{"formula": "C2H5N3O3", "sg": "Cc, No. 9", "xc": "vdW-DF3-opt1", "conduction-band effective mass [m_0]": 2.21}
{"formula": "LaTaSbO6", "sg": "P312, No. 149", "case": "lattice parameters set to LaRuSbO6 values", "xc": "DFT (PBEsol)", "mean distance to the closest neighbouring atom [Å]": 2.041, "average distance from the Ta site to its 6 nearest neighbors [Å]": 1.987}
{"formula": "Cs2RbRhO6", "sg": "Fm-3m", "case": "-1% biaxial strain in the (001) plane", "xc": "DFT (PBEsol)", "remark": "doubtful: the average over energy may be far from the value at the Fermi level itself, and can even change the other way", "density of electronic states g(E) within roughly 0.2 eV on either side of the Fermi level [states/eV per atom]": 1.304}
{"formula": "Ti2FePdSb2", "sg": "I-42d", "case": "at 5 GPa", "xc": "PET-OMAD-S (machine-learned potential)", "mean atomic volume [Å3/atom]": 17.3}
{"formula": "ordered Sn1.25Si0.75Pb", "sg": "P3m1, No. 156", "case": "-1.5% (11-20) biaxial strain", "xc": "PET-OMat-S (machine-learned potential)", "mean atomic volume [Å3/atom]": 33.8}
{"formula": "Mn7Os", "sg": "I4/mmm, No. 139", "xc": "SevenNet-0 (machine-learned potential)", "E_form [eV per atom]": 0.00}
{"formula": "PdSn3", "sg": "Cmce", "case": "+1% biaxial strain in the (001) plane", "xc": "r2SCAN meta-GGA", "density of electronic states g(E) within roughly 0.4 eV on either side of the Fermi level [states/eV per atom]": 0.359, "energy relative to the unstrained structure [meV per atom]": 1.780, "mean in-plane stress σ∥ (positive = tensile) [GPa]": 1.234}
{"formula": "BaMg2LaMn", "sg": "P4/mmm, No. 123", "xc": "DFT-LDA", "total magnetic moment per atom [μB/atom]": 0.21}
{"formula": "hexagonal GaTe", "sg": "P6_3/mmc, No. 194", "case": "under 8 GPa", "xc": "r2SCAN+D3(BJ)", "volume change [%]": -16.13}
{"formula": "NbRu2CoAl2", "sg": "Pmma, No. 51", "xc": "DFT-LDA", "density of electronic states g(E) within roughly 0.4 eV on either side of the Fermi level [states/eV per atom]": 0.391, "max. atomic spin moment ms [μ_B]": 0.000}
{"formula": "ordered Ba0.5Ca0.5SnO3", "sg": "Amm2, No. 38", "xc": "DFT (PBEsol)", "mean atomic volume [Å3/atom]": 13.6}
{"formula": "ordered Ta0.25Nb0.75AsSe", "sg": "C2, No. 5", "xc": "HSE06 hybrid DFT", "density of electronic states g(E) within roughly 0.4 eV on either side of the Fermi level [states/eV per atom]": 0.386}
{"formula": "scheelite-type BaMoO4", "case": "+3% (001) biaxial strain", "xc": "HSE06 hybrid DFT", "a-axis lattice constant [Å]": 5.791, "c-axis length [Å]": 12.42, "calculated density [g/cc]": 4.742, "mean distance to the closest neighbouring atom [Å]": 1.927, "shortest O–X distance (X in the first shell) [Å]": 1.765, "maximum first-shell bond length around oxygen [Å]": 1.765, "experimental value": "unstrained BaMoO4 (I41/a): density 4.975 g/cm³ (298 K); unstrained BaMoO4 (tetragonal, I41/a): a = 5.581, c = 12.819 Å (ball-milled 30 min at 850 rpm, 27 nm crystallites, powder XRD)"}
{"formula": "CuAu-type NbIr", "case": "-1.6% (100) biaxial strain", "xc": "r2SCAN meta-GGA", "remark": "doubtful", "energy relative to the unstrained structure [meV per atom]": 14.11}
{"formula": "IrRhIn4", "sg": "P4/mmm, No. 123", "xc": "DFT-LDA", "remark": "doubtful: it includes the strain energy of another functional's geometry", "E_form [eV per atom]": -0.17}
{"formula": "Pt3SSe2Te3", "sg": "P3m1, No. 156", "xc": "rev-vdW-DF2", "mean atomic volume [Å3/atom]": 22.3}
{"formula": "Mg2LuSbO6", "sg": "R3", "xc": "DFT (PBEsol)", "mean atomic volume [Å3/atom]": 11.5}
{"formula": "MnPt3Ni4", "sg": "P4/mmm", "case": "-0.5% biaxial strain in the (001) plane", "xc": "PBEsol+DMFT", "remark": "not the ground state", "max. long-lived d moment (PM state) [μ_B]": 3.461, "maximum instantaneous local moment of a d shell [μ_B]": 3.635}
{"formula": "InTe", "sg": "Fm-3m, No. 225", "case": "+2% uniaxial deformation along [110]", "xc": "DFT-LDA", "calculated bandgap [eV]": 0.00, "experimental value": "unstrained InTe (I4/mcm): band gap 0.22 eV (polycrystal, optical absorption)"}
{"formula": "Co6PtNi", "sg": "Pmm2, No. 25", "xc": "MACE-MPA-0 (machine-learned potential)", "B0 [GPa]": 208}
{"formula": "ThCr2Si2-type BaPd2As2", "sg": "I4/mmm", "case": "at 3 GPa", "xc": "DFT (PBEsol)", "a-axis lattice constant [Å]": 4.403, "c-axis length [Å]": 10.26, "calculated density [g/cc]": 8.350, "mean distance to the closest neighbouring atom [Å]": 2.703, "shortest Ba–X distance (X in the first shell) [Å]": 3.377, "maximum first-shell bond length around barium [Å]": 3.820, "experimental value": "BaPd2As2 (high-temperature form, ThCr2Si2 type, I4/mmm) at ambient pressure: a = 4.486, c = 10.315 Å"}
{"formula": "SnCd3SSe3", "sg": "I4mm", "xc": "SCAN", "density of electronic states g(E) within roughly 0.2 eV on either side of the Fermi level [states/eV per atom]": 0.128}
{"formula": "La2MoO6", "sg": "I-42m, No. 121", "case": "under 12 GPa", "xc": "r2SCANh", "calculated bandgap [eV]": 4.61, "experimental value": "La2MoO6 (I-42m) at ambient pressure: band gap 3.65 eV (powder, absorption edge from reflection spectrum)"}
{"formula": "ordered TaMo0.75W0.25", "sg": "P4/mmm, No. 123", "xc": "r2SCAN meta-GGA", "density of electronic states g(E) within roughly 0.2 eV on either side of the Fermi level [states/eV per atom]": 0.696}
{"formula": "rock-salt NpTe", "xc": "OFR2", "calculated bandgap [eV]": 0.00}
{"formula": "Lu2GeBr2", "sg": "P-3m1, No. 164", "xc": "PET-OMAD-S+D3(BJ) (machine-learned potential)", "mean atomic volume [Å3/atom]": 24.8}
{"formula": "AgZnInSe3", "sg": "Cm", "xc": "MACE-MPA-0+D3(BJ) (machine-learned potential)", "mean atomic volume [Å3/atom]": 26.0}
{"formula": "Zr2InC MAX phase", "sg": "P63/mmc", "xc": "HSE06 hybrid DFT", "density of electronic states g(E) within roughly 0.2 eV on either side of the Fermi level [states/eV per atom]": 0.220, "Hill shear modulus [GPa]": 95.25, "Young's modulus E in the Hill approximation [GPa]": 229.3, "single-crystal elastic constant C11 [GPa]": 276.8, "single-crystal elastic constant C12 [GPa]": 65.98, "single-crystal elastic constant C13 [GPa]": 59.89}
{"formula": "Cu2TlBSe4", "sg": "Ama2, No. 40", "xc": "PET-OMat-S (machine-learned potential)", "E_form [eV per atom]": -0.11}
{"formula": "Cu2ZnSnS4", "sg": "I-42m", "case": "+1.5% uniaxial strain along [110]", "xc": "DFT-LDA", "energy relative to the unstrained structure [meV per atom]": 1.203, "uniaxial stress (tension positive) [GPa]": 1.338}
{"formula": "Ga4NP3", "sg": "P3m1, No. 156", "case": "under 12 GPa", "xc": "vdW-DF3-opt1", "mean atomic volume [Å3/atom]": 16.2}
{"formula": "CuCoSn4", "sg": "I422, No. 97", "xc": "optB86b-vdW", "mean atomic volume [Å3/atom]": 19.4}